According to DFT-HSE06, In2AsSeBr (space group Cmc21, no. 36) has a volume of 33.7 A^3/atom.
Experimentally, Ag3AuSe2 (I4132) has a volume of 20.62 Å³/atom (diffraction). At the DFT-HSE06 level, Ag3AuSe2 (space group Cmme) shows a volume of 27.8 A^3/atom.
According to DFT-r2SCAN, CoCu7Be8 (space group Pm-3m, no. 221) has a volume of 9.5 A^3/atom.
According to r2SCAN+rVV10, Ba2CuP2 (space group C2/m, no. 12) has a volume of 29.5 A^3/atom.
At the r2SCAN+rVV10 level, Cs3Sn2Br9 (space group P63mc, no. 186) shows a volume of 36.4 A^3/atom.
At the HSE06+D3 level, Li2Be2Se3 (space group R-3m, no. 166) shows a volume of 17.4 A^3/atom.
According to DFT-r2SCAN, Bi2SiO5 (space group Cmcm, no. 63) has a volume of 13.8 A^3/atom.
According to DFT-r2SCAN, RaCu6Sn2 (space group P4/mmm, no. 123) has a volume of 19.8 A^3/atom.
According to DFT-r2SCAN, Ga3HfN4 (space group P3m1) has a volume of 11.8 A^3/atom.
At the DFT-r2SCAN level, Ho2VO4(PO4) (space group I-4m2, no. 119) shows a volume of 12.4 A^3/atom.
At the r2SCAN+rVV10 level, CsSb2I7 (space group Fmm2, no. 42) shows a volume of 43.8 A^3/atom.
Experiment gives LiNb3O8 (P21/c) a volume of 11.39 Å³/atom (diffraction). According to DFT-HSE06, LiNb3O8 (space group P-62m) has a volume of 10.9 A^3/atom.
According to r2SCAN+rVV10, BeICl (space group Ima2, no. 46) has a volume of 29.3 A^3/atom.
In the lab, CaCO3 (R-3c) shows a volume of 12.26 Å³/atom (diffraction). According to DFT-r2SCAN, CaCO3 (space group R3m) has a volume of 11.3 A^3/atom.
According to DFT-PBEsol, Na2SO4·H2O (space group P1) has a volume of 13.4 A^3/atom.
At the DFT-r2SCAN level, ScBeB4 (space group Cmmm, no. 65) shows a volume of 8.5 A^3/atom.
According to DFT-r2SCAN, MoB2C (space group R-3m) has a volume of 9.1 A^3/atom.
At the DFT-r2SCAN level, CsCo4P3 (space group P4mm, no. 99) shows a volume of 16.4 A^3/atom.
According to DFT-r2SCAN, HfCuGe2 (space group P4/nmm) has a volume of 16.1 A^3/atom.
According to DFT-r2SCAN, GeP4Br4 (space group F-43m, no. 216) has a volume of 39.2 A^3/atom.
As measured, Au3Zn (Cmce) has a volume of 16.26 Å³/atom (diffraction). At the r2SCAN+rVV10 level, Au3Zn (space group Cmce) shows a volume of 16.3 A^3/atom.
When LaIrSi3 (I4mm) is measured, the volume is 18.04 Å³/atom (diffraction). At the DFT-r2SCAN level, LaIrSi3 (space group I4mm) shows a volume of 18.1 A^3/atom.
According to DFT-r2SCAN, TbPd2P2 (space group P4/nmm, no. 129) has a volume of 17.0 A^3/atom.
At the DFT-HSE06 level, K2TaNbO6 (space group R3m, no. 160) shows a volume of 12.8 A^3/atom.
According to r2SCAN+U, Bi2NiMnO6 (space group R3) has a volume of 11.8 A^3/atom.
According to r2SCAN+rVV10, AgErTe2 (space group P-421m, no. 113) has a volume of 28.6 A^3/atom.
At the DFT-PBE level, NaIn3 (space group Pm-3m) shows a volume of 26.5 A^3/atom.
According to r2SCAN+rVV10, SnGeF6 (space group R-3, no. 148) has a volume of 13.9 A^3/atom.
At the r2SCAN+rVV10 level, ThCr2Si2-type SrPd2Sb2 shows a volume of 23.4 A^3/atom.
According to DFT-PBEsol, AcTh2 (space group I4/mmm, no. 139) has a volume of 33.4 A^3/atom.
At the DFT-HSE06 level, GaAl3O6 (space group R3) shows a volume of 8.7 A^3/atom.
According to r2SCAN+rVV10, Sr5Mg10Al2N12 (space group Amm2, no. 38) (spin polarization neglected) has a volume of 14.1 A^3/atom.